DFT results

CuAl2-type AgIn2, cobalt substituting for silver, 1 of 8 replaced | HSE06 (remark: doubtful: the k-mesh, or the interpolation on it, may be too coarse) | D(E) averaged from about 0.4 eV below to about 0.4 eV above E_F 0.347 states/eV per atom
cubic ZrTiMoPd (space group F-43m), neutral missing titanium atom, 32-atom host supercell | HSE06 | D(E) averaged from about 0.4 eV below to about 0.4 eV above E_F 0.480 states/eV per atom
trigonal NaBa2Ta3O9 (space group P-3m1), neutral missing barium atom, 30-atom host supercell | HSE06 | D(E) averaged from about 0.4 eV below to about 0.4 eV above E_F 0.156 states/eV per atom
tetragonal Hf2ZrNbN4 (space group I-4m2) | r2SCAN | D(E) averaged from about 0.4 eV below to about 0.4 eV above E_F 0.367 states/eV per atom
tetragonal MgCe2Si2 (space group P4/mbm) | PBEsol | D(E) averaged from about 0.4 eV below to about 0.4 eV above E_F 3.265 states/eV per atom | maximum site-projected spin moment 0.499 Bohr magnetons [experiment: ordered moment 1.4 μB (for Ce, at 2 K, by neutron diffraction, on a single crystal)]
monoclinic ZrNb3Fe4P4 (space group Pm) | PBEsol | D(E) averaged from about 0.4 eV below to about 0.4 eV above E_F 0.574 states/eV per atom | isotropic shear modulus μ (Hill approximation) 144.9 GPa | VRH Young's modulus 365.9 GPa | highest phonon frequency at q = 0 for the cell used in the calculation 442.4 cm-1 | mixing enthalpy with respect to Pnma ZrFeP and Pnma NbFeP 1.565 meV atom⁻¹ | isotropic Poisson ratio (VRH) 0.262
monoclinic Ge2SiC (space group Pm), neutral missing germanium atom (site 2 of 6), 24-atom host supercell | PBEsol | D(E) averaged from about 0.4 eV below to about 0.4 eV above E_F 0.169 states/eV per atom
Ni3GeSe4 (space group I-42m), neutral Ni vacancy (site 2 of 2), 32-atom cell | mBEEF | D(E) averaged from about 0.4 eV below to about 0.4 eV above E_F 0.808 states/eV per atom
IrIn3 (space group P42/mnm), Al substituting for In (8-fold site), 1 in 24 | r2SCAN+SOC | D(E) averaged from about 0.4 eV below to about 0.4 eV above E_F 0.278 states/eV per atom
monoclinic AuTeSe (space group P2/c), neutral gold on the selenium site, 24-atom host supercell | mBEEF | D(E) averaged from about 0.4 eV below to about 0.4 eV above E_F 0.291 states/eV per atom
trigonal Y3NiSn5 (space group P31m), neutral missing tin atom (10-fold site), 27-atom host supercell | GAM | D(E) averaged from about 0.4 eV below to about 0.4 eV above E_F 0.613 states/eV per atom
MgRh4Ge6 (space group I-42m) | r2SCAN | D(E) averaged from about 0.4 eV below to about 0.4 eV above E_F 0.205 states/eV per atom
Cs2RhBr5 (space group P4/mmm) | optB88-vdW | D(E) averaged from about 0.4 eV below to about 0.4 eV above E_F 0.988 states/eV per atom
rhombohedral Sc7BCl12 (space group R-3) | PBEsol | D(E) averaged from about 0.4 eV below to about 0.4 eV above E_F 0.432 states/eV per atom
orthorhombic CrO2 (space group Pnma), sulfur substituting for oxygen (site 2 of 2), S doping level: 6.25% | LDA | D(E) averaged from about 0.4 eV below to about 0.4 eV above E_F 0.403 states/eV per atom | spin polarization near the Fermi level 97.32 % | net magnetic moment of the simulation cell (spin only) 16 Bohr magnetons | maximum site-projected spin moment 2.094 Bohr magnetons
rhombohedral Co4GaGe3 (space group R3), aluminum substituting for cobalt (next to 6 Co, 1 Ga and 6 Ge), 1 of 16 replaced | PBEsol | D(E) averaged from about 0.4 eV below to about 0.4 eV above E_F 0.581 states/eV per atom | net magnetic moment of the simulation cell (spin only) 0.000 Bohr magnetons | maximum site-projected spin moment 0.000 Bohr magnetons
Pd6AlSn2 (space group P-62m), Zn substituting for Sn, 16.7% Zn | r2SCAN | D(E) averaged from about 0.4 eV below to about 0.4 eV above E_F 0.371 states/eV per atom
hexagonal Hf6GaBi2 (space group P-62m), neutral oxygen in an interstitial position, 27-atom host supercell | PBEsol | D(E) averaged from about 0.4 eV below to about 0.4 eV above E_F 0.444 states/eV per atom
orthorhombic W2MoVSe8 (space group Pmm2) | LDA | D(E) averaged from about 0.4 eV below to about 0.4 eV above E_F 0.365 states/eV per atom
trigonal Ta11CdSe24 (space group P31m) | LDA | D(E) averaged from about 0.4 eV below to about 0.4 eV above E_F 0.649 states/eV per atom
cubic U3As4 (space group I-43d), yttrium substituting for uranium, 1 of 12 replaced | PBEsol | D(E) averaged from about 0.4 eV below to about 0.4 eV above E_F 1.934 states/eV per atom | spin polarization near the Fermi level 76.60 % | net magnetic moment of the simulation cell (spin only) 20.84 Bohr magnetons | maximum site-projected spin moment 1.702 Bohr magnetons
cubic UPdCu4 (space group F-43m) | PBEsol (remark: doubtful: the average over energy may be far from the value at the Fermi level itself, and can even change the other way) | D(E) averaged from about 0.4 eV below to about 0.4 eV above E_F 1.979 states/eV per atom
γ′-Ni3Al | PBEsol+SOC | D(E) averaged from about 0.4 eV below to about 0.4 eV above E_F 0.981 states/eV per atom | maximum site-projected spin moment 0.238 Bohr magnetons | maximum absolute local orbital moment 0.016 Bohr magnetons [experiment: ordered moment 0.075 μB (cubic Cu3Au type (L1_2), for Ni, magnetisation)]
triclinic CaScMg4Cu4 (space group P-1) | PBEsol | D(E) averaged from about 0.4 eV below to about 0.4 eV above E_F 0.558 states/eV per atom | highest phonon frequency at q = 0 for the cell used in the calculation 276.6 cm-1
rhombohedral TaNbW2C3 (space group R3m), neutral missing tungsten atom (3-fold site), 28-atom host supercell | HSE06 | D(E) averaged from about 0.4 eV below to about 0.4 eV above E_F 0.293 states/eV per atom
A15 V3Pt (space group Pm-3n), chromium substituting for platinum, 1 of 8 replaced | PBEsol | D(E) averaged from about 0.4 eV below to about 0.4 eV above E_F 1.086 states/eV per atom
hexagonal Ba2Sr3In5Sn (space group P-6m2), neutral missing strontium atom (5-fold site), 33-atom host supercell | r2SCAN | D(E) averaged from about 0.4 eV below to about 0.4 eV above E_F 0.458 states/eV per atom
Y2PtAl6Ge4 (space group R-3m), neutral Pt vacancy, 52-atom cell | r2SCAN+SOC | D(E) averaged from about 0.4 eV below to about 0.4 eV above E_F 0.235 states/eV per atom
orthorhombic La2Rh4GaSn3 (space group C222), arsenic substituting for tin (4-fold site), 1 of 9 replaced | PBEsol | D(E) averaged from about 0.4 eV below to about 0.4 eV above E_F 0.672 states/eV per atom
Y2Sc2BBr5 (space group C2/m), neutral Y-on-Sc antisite, 30-atom cell | HSE06 | D(E) averaged from about 0.4 eV below to about 0.4 eV above E_F 0.301 states/eV per atom
hexagonal HfB2 | WC | D(E) averaged from about 0.4 eV below to about 0.4 eV above E_F 0.099 states/eV per atom
tetragonal Au2Cu (space group I4/mmm), mercury substituting for gold, 1 of 18 replaced | AM05 | D(E) averaged from about 0.4 eV below to about 0.4 eV above E_F 0.277 states/eV per atom